First-principles data

* Zn2SSe in R3m: GGA-PBEsol volume 21 Å³/atom
* In2SeS, free-standing 2D crystal: optB88-vdW ionization energy 6.4 eV
* TiZnLa2O6 in R-3, ε_biax = -3% in the (0001) plane: LDA calculated smallest direct gap 2.961 eV; vs expt.: unstrained TiZnLa2O6 (P21/c): band gap = 3.9 eV (powder, diffuse reflectance)
* cubic NbCsO3: r²SCAN (remark: doubtful: it includes the strain energy of another functional's geometry) energy relative to the Amm2 structure 123.4 meV/atom